C4H6PtS6 (P21/c): theory against experiment

Volume. In the lab it is 14.90 Å³/atom (100 K, diffraction). Calculations give 14.48 Å³/atom with r2SCAN+rVV10.